Computed values

Li4V2(HPO4)3(PO4) in P1; r2SCAN+U; plasma energy: 0.27 eV; rms electron group velocity at E$_F$: 0.29 ×10⁵ m/s; interconnect figure of merit ρλ: 218 ×10⁻¹⁶ Ω m²; minimum plasma energy ħω_p: 0.17 eV; plasma frequency along the direction where it is highest: 0.37 eV; product of resistivity and electron mean free path along the most favourable axis: 132 ×10⁻¹⁶ Ω m²
Zr3SiC in Cmcm; r2SCAN; Zr–C nearest-neighbor distance: 2.30 Å; Zr–Si nearest-neighbor distance: 2.76 Å
Cr2 O6 Pd1 in Pnnm, No. 58; r2SCAN+U; hole effective mass along b: 4.1 mₑ; hole effective mass along the a axis: 4.1 mₑ; c-axis hole mass m$_h$,c: 6.3 mₑ
Ag1 Ir1 O6 Sr2 in P$\bar{1}$, No. 2; r2SCAN; hull distance: 28 meV atom⁻¹; cohesive energy (E$_{coh}$): 4.73 eV per atom; mass density: 6.91 g/cm3; DFT+SOC formation energy: -1.676 eV per atom
I3 Nb1 Te1 in P2/c, No. 13; r2SCAN+rVV10; electron DOS effective mass: 2.1 mₑ; effective density of states for electrons at T = 300 K: 7.7e+19 cm⁻³; energy offset of the second conduction band from the first: 0.03 eV; hole mass: 1.4 mₑ; density-of-states mass m$_d$* for holes: 1.6 mₑ; valence-band effective DOS at 300 K: 5e+19 cm⁻³
Al1 Fe2 V1 in P4/mmm, No. 123; r2SCAN; g(E$_F$): 0.28 per eV per atom
CaC2-type LuC2 in I4/mmm; r2SCAN; real part of the relative permittivity at 633 nm: -9.8; absorptive part ε$_2$ of the complex permittivity for 633 nm light: 0.82
Hf5Rh6Au in Immm; r2SCAN; R at λ = 450 nm: 42 %; R at λ = 550 nm: 41 %; R at λ = 633 nm: 46 %; R at λ = 650 nm: 47 %
I6 In2 Na1 Pu1 in R3, No. 146; r2SCAN+rVV10; heat of formation: -1.0 eV per atom
Ag3 F6 Na1 in Amm2, No. 38; r2SCAN; hole effective mass along b: 3.4 mₑ; hole effective mass along the a axis: 7.8 mₑ
Al1 Pd2 Zn6 in C2/m, No. 12; r2SCAN; shear modulus μ: 35.3 GPa; E: 95.3 GPa; ν: 0.35; mass density: 8.03 g/cm3; bulk modulus under hydrostatic loading: 106 GPa; universal anisotropy index A^U: 2.2
K1 O3 Pb1 Rb1 in C2/c, No. 15; r2SCAN; electron DOS effective mass: 0.52 mₑ; effective density of states for electrons at T = 300 K: 9.3e+18 cm⁻³; energy offset of the second conduction band from the first: 2.00 eV; hole mass: 4.9 mₑ; density-of-states mass m$_d$* for holes: 7.5 mₑ; valence-band effective DOS at 300 K: 5.2e+20 cm⁻³
Pr3Si2O7Cl3 in P21; r2SCAN; average volume per atom: 16 Å^3/atom; vs experimental value: volume = 15.72 Å³/atom (diffraction)
Cr1 Ga2 Mo1 O6 in C2/c, No. 15; HSE06; largest sphere-integrated Cr moment magnitude: 2.42 μB; largest sphere-integrated Mo moment magnitude: 1.75 μB
RhPdBi2 in P-3m1; r2SCAN; plasma energy: 6.29 eV; rms electron group velocity at E$_F$: 7.61 ×10⁵ m/s; interconnect figure of merit ρλ: 9.92 ×10⁻¹⁶ Ω m²; minimum plasma energy ħω_p: 5.37 eV; plasma frequency along the direction where it is highest: 6.70 eV; product of resistivity and electron mean free path along the most favourable axis: 8.83 ×10⁻¹⁶ Ω m²
Cu1 Sc6 Zn5 in Cmmm, No. 65; r2SCAN; shear modulus μ: 48.7 GPa; E: 122 GPa; ν: 0.26; mass density: 5.01 g/cm3; bulk modulus under hydrostatic loading: 84.3 GPa; universal anisotropy index A^U: 1.1